Calculated properties

crystal & space group & case & observed & theory & remark & result \\
\hline
ordered In0.25Ga0.75Se0.5S0.5 & #156 & (0001) biaxial strain, ε = +2% & - & HSE06@PBE & - & calculated direct gap Eg,dir 1.228 eV \\
Ge2NBr & #31 & - & - & LDA & without LO-TO splitting & highest Γ-point phonon frequency 600 cm⁻¹ \\
ordered Sn0.75Ge0.25O2 & #65 & ε_[010] = -1%, uniaxial & - & PBE & - & calculated direct gap Eg,dir 0.778 eV \\
RuAl2 & #70 & ε_[100] = -1%, uniaxial & - & PBEsol & - & lowest optical phonon frequency at Γ (imaginary shown as negative) 137.2 cm⁻¹ \\
ordered Sn0.125Si0.875 & #6 & - & - & PET-OMat-S (machine-learned potential) & - & volume per atom 22.1 Å3/atom \\
thortveitite-type indium pyrosilicate & - & (100) biaxial strain, ε = +3% & - & LDA & - & electron band mass 0.35 m₀ \\
PbSn4Se5 & #139 & ε_[100] = +2.25%, uniaxial & - & SCAN & - & volume per atom 27.6 Å3/atom \\
MgMnCl4 & - & sheet & - & PW91 & - & maximum atom-resolved spin moment 4.349 Bohr magnetons \\
PbSnSTe & #25 & (001) biaxial strain, ε = +1% & - & r2SCAN & - & energy difference ΔE with respect to the unstrained lattice 1.527 meV per atom; half-trace of the in-plane stress tensor (compression negative) 0.800 GPa \\
HfO2 & P42/nmc & -1.2% biaxial strain in the (001) plane & unstrained HfO2 (monoclinic, P21/c): smallest direct gap 5.61 eV (powder, 300 K, diffuse reflectance) & HSE06@PBE & - & calculated direct gap Eg,dir 6.481 eV \\
HfZr4CN4 & R-3m & +3% uniaxial strain along [0001] & - & LDA & - & mean lateral strain ε_lat -0.830 % \\
C11b moly disilicide & - & (110) biaxial strain, ε = -2% & unstrained MoSi2 (I4/mmm): volume 13.42 Å³/atom (diffraction) & CHGNet 0.3.0 (machine-learned potential) & - & volume per atom 13.4 Å3/atom \\
Fe & Fm-3m & - & - & r2SCAN & - & DOS within ~0.2 eV of EF 1.490 states/eV per atom; Fermi-surface average of vF 4.009 10⁵ m/s \\
Pb3Zr2O7 & #139 & - & - & r2SCAN & - & electron band mass 0.43 m₀ \\
CoNiRu & #44 & - & - & PBE & - & DOS within ~0.2 eV of EF 1.229 states/eV per atom; Fermi-surface average of vF 2.540 10⁵ m/s \\
lanthanum scandium oxide & #156 & - & LaScO3 (Pnma): band gap 6.0 eV (onset of optical conductivity) & revPBE & - & calculated direct gap Eg,dir 3.880 eV \\